crystal & symmetry & functional & result & observed \\
\hline
yttrium sulfide YS2 & C2/m, #12 & an estimate of Ce³⁺'s light (PBEsol ΔSCF and a learned potential's force constants) & estimated ΔE_Stokes(Ce³⁺) 0.26 eV; estimated FWHM of each of the two Ce³⁺ emission bands at 300 K 203 meV & - \\
calcium gold arsenide CaAuAs & P6_3/mmc, #194 & DFT-r2SCAN & calculated band-gap energy 0.00 eV & - \\
RhBi2 & P21/c & r2SCAN+rVV10 & calculated band-gap energy 0.00 eV & RhBi2 (phase not stated): band gap 0 eV (a metal, no gap) \\
Sr16MnCr7Sb8O48 & I4/m, #87 & DFT-HSE06 & maximum local magnetic moment 3.33 μB; saturation magnetic polarisation Js 0.01 T; energy of the lowest non-ferromagnetic order relative to the ferromagnetic state -1 meV per magnetic atom & - \\